First-principles data

1. Ti, thin (001)-oriented layer, ca. 12 Å thick, outermost titanium exchanged for iron: r2SCAN electronic DOS in a window of about ±0.2 eV centered on the Fermi energy 1.431 states/eV per atom, spin polarization P close to the Fermi level -48.74 %, max. atomic spin moment ms 2.882 μ_B
2. hexagonal close-packed Ag, neutral C_i center, simulation box of 36 atoms: PBEsol electronic DOS in a window of about ±0.4 eV centered on the Fermi energy 0.280 states/eV per atom
3. potassium yttrium copper sulfide KY2CuS4 in Cmcm, #63, Pd_Cu center, site fraction 1/4: r2SCAN substitution energy E_sub 0.93 eV
4. zirconium tin sulfide ZrSnS4, 2D form: LDA ionization energy 6.63 eV
5. SnSSe in P3m1, #156, Cl_S center (site 3 of 3), site fraction 1/12: PBE+D3(BJ) theoretical maximum gap around the Fermi energy 0.419 eV, theoretical gap between the highest occupied and lowest unoccupied levels 0.000 eV [experiment: SnSSe (alloy, P-3m1): band gap 1.59 eV (nanostructure, diffuse reflectance)]
6. Li-Mg-Pt compound LiMg2Pt in R-3m, #166, (111) biaxial strain, ε∥ = +2%: PBE a-axis length 4.633 Å, lattice parameter c 11.03 Å
7. (110)-oriented B2 CoFe surface in Pm-3m, #221, film thickness 5.9 Å: PBEsol mean distance to the closest neighbouring atom 2.388 Å, film thickness measured between the outermost atomic centers 3.982 Å, shortest interatomic distance 2.350 Å
8. α-Sr2CrO4 in I4/mmm, (001) surface, 6.4 Å film: r2SCAN magnetic moment per atom 0.29 μB/atom
9. iron arsenide Fe2As in P4/nmm, #129, (100) facet, film thickness 3.6 Å: MACE-MPA-0 (machine-learned potential) γ_surf 1.12 J/m²
10. zirconium tin selenide ZrSnSe4 in C2/m, #12, 2D form, 1L: LDA formation enthalpy -0.73 eV atom⁻¹
11. (11-20)-oriented VTiCN surface in R3m, #160, film thickness 5.9 Å: MACE-MPA-0 (machine-learned potential) γ_surf 2.51 J/m²
12. delta-MoN in P63mc, #186, S_N center (site 2 of 2), site fraction 1/16: PBEsol electronic DOS in a window of about ±0.4 eV centered on the Fermi energy 0.435 states/eV per atom
13. (11-20)-oriented ordered Ga0.5Al0.5N surface in P3m1, #156, film thickness 4.7 Å: PBE+D3(BJ) (remark: doubtful: it includes the strain energy of another functional's geometry) γ_surf 2.42 J/m²
14. AgGa2 in P4/mmm, neutral H interstitial, 24-atom cell: PBE electronic DOS in a window of about ±0.4 eV centered on the Fermi energy 0.312 states/eV per atom
15. lithium scandium indium oxide Li2ScInO4 in I-4m2, #119, (100) facet, film thickness 8.5 Å: r2SCAN γ_surf 0.96 J/m²
16. (100)-oriented C54 TiSi2 surface, film thickness 6.0 Å: WC electronic DOS in a window of about ±0.2 eV centered on the Fermi energy 0.706 states/eV per atom
17. BiSbTe3 in C2/m, sheet, 2 layers: PBE0@PBE theoretical Eg 1.17 eV
18. SnGeS3Se in C2/m, #12, neutral Cu_i center, simulation box of 24 atoms: LDA theoretical gap between the highest occupied and lowest unoccupied levels 0.000 eV
19. ordered Ge0.25Si0.75O2 in Cmmm, #65, neutral V_Si center (site 2 of 2), pure-element reservoirs, 24-atom supercell: revPBE+D3(BJ) (remark: doubtful: it includes the strain energy of another functional's geometry) E_form 14.20 eV
20. Sc3In2GaN6 in P2/m: PBEsol formation enthalpy -0.97 eV atom⁻¹
21. GeBi2Te4 in R-3m, #166: rev-vdW-DF2 a-axis length 4.363 Å, lattice parameter c 41.41 Å [experiment: a = 4.322 Å (trigonal)]
22. hafnium zirconium titanium nitride HfZrTiN3 in P3m1, #156, Pb_Hf center, site fraction 1/4: PET-MAD-S 1.6 (machine-learned potential) substitution energy E_sub 6.85 eV
23. K, thin (0001)-oriented layer, ca. 8 Å thick, outermost potassium exchanged for cesium: PBE electronic DOS in a window of about ±0.2 eV centered on the Fermi energy 1.246 states/eV per atom
24. BaSrRuSnO6 in I-4, #82: PBE formation enthalpy -1.93 eV atom⁻¹